Within HSE06, AlGa$_2$PSb$_2$ in I$\bar{4}$m2 (same cell size and shape as Ga$_2$AlAsSb$_2$) is found to have a computed electronic band gap of 0.00 eV. Within evGW0@r2SCAN, BeGe$_2$PSb$_3$Zn in P1 (same cell size and shape as BeZnSi$_2$Sb$_3$P) is found to have a computed electronic band gap of 0.74 eV. Within PBEsol, In4Al2PN5 in P3m1 is found to have a compression modulus of 129 GPa. Within PBEsol, Be$_3$SeTe$_4$Zn$_2$ in R3m is found to have an average volume per atom of 23.2 Å³ per atom. Within PBEsol, CaLuZn4 in F-43m is found to have a softest optical mode frequency at q = 0 (negative if unstable) of 105.1 1/cm, a λ$_{ep}$ of 0.361 and an average distance an electron travels between collisions at 300 K of 7.571 nm. Within PET-OMat-S+D3(BJ) (machine-learned potential), Al$_3$As$_2$P in Pmm2 (remark: without LO-TO splitting) is found to have a maximum zone-center phonon frequency (no LO-TO splitting) of 439 1/cm. ordered LiCl$_{0.75}$Br$_{0.25}$ in Pm$\bar{3}$m was studied in LDA (remark: doubtful: it includes the strain energy of another functional's geometry), where its formation energy per atom equals -1.95 eV/atom. Within HSE06, Y3Sc2GaN6 in P4/mmm (on the lattice of Y3Sc2InN6) is found to have a ⟨d$_{NN}$⟩ of 2.335 angstrom and an average Ga-site bond length (6 nearest neighbors) of 2.352 angstrom. Ba4SbTe2Cl in I4/mmm was studied in mBEEF (remark: doubtful), where its effective mass of electrons equals 0.43 m_e. BaCu$_2$Rh in R3m was studied in r2SCAN, where its average volume per atom equals 21.8 Å³ per atom. CoFS in P3m1 was studied in r2SCAN+rVV10 (remark: without LO-TO splitting), where its maximum zone-center phonon frequency (no LO-TO splitting) equals 478 1/cm. Within HSE06, AlCu$_2$Ni in F$\bar{4}$3m is found to have a compression modulus of 150 GPa. ordered Ba$_{0.25}$Sr$_{0.75}$O in Pm$\bar{3}$m (under biaxial strain of -1% in the (001) plane) was studied in LDA+SOC, where its average volume per atom equals 17.1 Å³ per atom. AcF$_6$Ga in R$\bar{3}$m was studied in PET-MAD-S 1.6+D3(BJ) (machine-learned potential), where its compression modulus equals 110 GPa. Within PBEsol, Ga$_2$In$_2$PSb$_3$ in P3m1 (-1.6% [0001] uniaxial strain) is found to have a strain energy of 2.179 meV/atom and a uniaxial stress (tension positive) of -1.498 GPa. Within SevenNet-l3i5+D3(BJ) (machine-learned potential), CdGa$_2$HfO$_6$ in P$\bar{3}$m1 is found to have a stiffness matrix element C44 of 62.83 GPa and a Hill-averaged Poisson ratio of 0.354. Within MS0, La$_3$P$_3$Se$_2$Sr$_3$Te in Cm is found to have a computed electronic band gap of 1.45 eV. rutile-type O$_2$Ru (sheared by +1.8% between the [110] and [001] axes) was studied in PBEsol (remark: doubtful: the average over energy may be far from the value at the Fermi level itself, and can even change the other way), where its D(E) averaged from about 0.2 eV below to about 0.2 eV above E$_F$ equals 0.586 states/eV per atom. When BN (F-43m) is measured, the volume is 5.91 Å³/atom (diffraction). Within LDA, r-BN in R3m is found to have an average volume per atom of 8.6 Å³ per atom. NbSi$_4$V$_3$Y$_4$ in I$\bar{4}$2m was studied in PBEsol+SOC, where its D(E) averaged from about 0.4 eV below to about 0.4 eV above E$_F$ equals 0.906 states/eV per atom, its largest atomic spin magnetic moment equals 0.055 Bohr magnetons and its maximum on-site orbital magnetic moment (absolute value) equals 0.001 Bohr magnetons. Within WC, Lu3GaSiGe3O14 in C2/m (remark: doubtful: it includes the strain energy of another functional's geometry) is found to have a Lu$_4$SiGe$_3$O$_{14}$–Ga$_4$SiGe$_3$O$_{14}$ mixing energy (R$\bar{3}$m endmembers as reference) of -6.083 meV/atom. IrNaTe$_2$ in R3m was studied in PET-MAD-S 1.6 (machine-learned potential), where its stiffness matrix element C44 equals 5.26 GPa and its Hill-averaged Poisson ratio equals 0.368. B$_2$ClFSe$_2$ in Amm2 was studied in HSE06+D3, where its computed electronic band gap equals 3.18 eV. Within r2SCAN, CSiW$_2$ in Imm2 is found to have a formation energy per atom of 0.28 eV/atom. Ni$_2$Si$_2$V in I4/mmm was studied in PET-OMat-S (machine-learned potential), where its polycrystalline shear modulus in the Voigt-Reuss-Hill approximation equals 48.22 GPa, its polycrystalline Young's modulus (Hill) equals 132.7 GPa, its stiffness matrix element C11 equals 206.3 GPa, its stiffness matrix element C12 equals 181.4 GPa, its stiffness matrix element C13 equals 130.5 GPa and its stiffness matrix element C33 equals 320.6 GPa. Within PBEsol, LiAl2TaO6 in Pnnm is found to have a softest optical mode frequency at q = 0 (negative if unstable) of -280.2 1/cm, a relative permittivity ε$_r$ (electronic contribution, averaged over directions) of 4.033 and a direction-averaged n(0) of 2.008. CaCu$_2$S$_4$Si in I$\bar{4}$2m was studied in PBEsol, where its static k value equals 10.7. Within HSE06, AlAsGa$_3$Sb$_3$ in Pm is found to have a computed minimum direct energy gap of 0.249 eV. Ag2CdVTe4 in I-42m (-1.5% uniaxial strain along [001], other dimensions held) was studied in r2SCAN, where its ⟨d$_{NN}$⟩ equals 2.657 angstrom, its minimum first-shell distance around V equals 2.578 angstrom and its longest V–neighbour distance in the first coordination sphere equals 2.578 angstrom. Within rev-vdW-DF2, BaScAgS2Se in Cmcm is found to have a formation energy per atom of -1.59 eV/atom. Ca$_2$La$_4$NOSn$_2$ in I4/mmm was studied in PET-OMat-S (machine-learned potential), where its softest optical mode frequency at q = 0 (negative if unstable) equals 49.87 1/cm. CdCu$_2$S$_3$SnTe in Cm was studied in GW (G0W0 from HSE06), where its computed electronic band gap equals 0.68 eV.